First-principles data

| Compound | Symmetry | Functional | Mean atomic volume [A^3/atom] | experiment |
|---|---|---|---|---|
| tetragonal Mg-Hf-Zr compound MgHfZr | P4/nmm | DFT-r2SCAN | 22.6 | - |
| K2UPuO6 | Fm-3m | DFT-r2SCAN | 15.9 | - |
| monoclinic Mg-Au-Ga compound Mg12Au2Ga5 | C2/m | DFT-r2SCAN | 19.8 | - |
| orthorhombic Hf-Ti-Bi compound HfTi6Bi | Amm2 | DFT-r2SCAN | 19.0 | - |
| tetragonal gadolinium bismuth copper oxide (GdBiCuO4) | I4mm | r2SCAN+U+rVV10 | 13.3 | - |
| orthorhombic Ni-Cu-Al compound Ni3Cu3Al2 | Pmmm | DFT-r2SCAN | 11.4 | - |
| tetragonal titanium gallium antimonide (Ti5GaSb2) | I4/mcm | DFT-r2SCAN | 17.6 | - |
| tetragonal scandium copper arsenide (Sc2Cu4As5) | I4/mmm | DFT-r2SCAN | 16.4 | - |
| triclinic lutetium hafnium oxide (Lu4Hf3O12) | P-1 | DFT-r2SCAN | 12.6 | - |
| orthorhombic LaB2C | Pbam | DFT-r2SCAN | 12.3 | - |
| tetragonal Sr-Ag-In-Ga compound Sr2Ag3In4Ga | P-4m2 | DFT-r2SCAN | 25.2 | - |
| monoclinic cesium lithium copper bromide (Cs3LiCu2Br8) | C2/m | r2SCAN+U+rVV10 | 33.4 | - |
| trigonal palladium germanide (Pd25Ge9) | P-3 | DFT-r2SCAN | 14.9 | - |
| cubic cesium rubidium plutonium fluoride (Cs2RbPuF6) | Fm-3m | r2SCAN+U | 24.0 | - |
| orthorhombic Ta-Ru compound TaRu5 | Cmmm | DFT-r2SCAN | 14.3 | - |
| Na4ScNp3S8 | R-3m | DFT-r2SCAN | 23.1 | - |
| tetragonal Mn7BO12 | I41/acd | r2SCAN+U | 9.9 | - |
| tetragonal palladium aluminum antimonide (Pd12Al3Sb) | P4/mmm | DFT-r2SCAN | 14.9 | - |
| Na2PdH2F8 | C2/m | DFT-r2SCAN | 11.2 | - |
| tetragonal Ta-Fe-Ir compound Ta2FeIr9 | P4/mmm | DFT-r2SCAN | 14.5 | - |
| orthorhombic Ba-Sr-Au compound BaSr3Au3 | Cmcm | DFT-r2SCAN | 37.4 | - |
| Ti4NiRh | P4/mmm | DFT-r2SCAN | 14.8 | - |
| WMo5 | C2/m | DFT-r2SCAN | 15.7 | - |
| triclinic PdS6I2 | P-1 | r2SCAN+rVV10 | 25.8 | - |
| monoclinic potassium lithium copper fluoride (K2LiCu3F12) | C2 | DFT-r2SCAN | 13.9 | - |
| tetragonal Cs2TaSeCl5 | I4mm | r2SCAN+rVV10 | 30.4 | - |
| rhombohedral mercury tantalum sulfide (HgTaS2) | R-3m | r2SCAN+rVV10 | 21.4 | - |
| monoclinic calcium lanthanum palladium germanide (CaLaPdGe2) | C2/m | DFT-r2SCAN | 23.0 | - |
| monoclinic K2SnSeS | P21/m | r2SCAN+rVV10 | 32.9 | - |
| orthorhombic ReSe2Cl12 | Fdd2 | r2SCAN+rVV10 | 25.3 | volume 26.17 Å³/atom (diffraction) |
| monoclinic Li4MnGeO6 | C2 | r2SCAN+U | 8.3 | - |
| tetragonal Nb-Cu-Ga compound NbCuGa2 | P4/mmm | DFT-r2SCAN | 14.7 | - |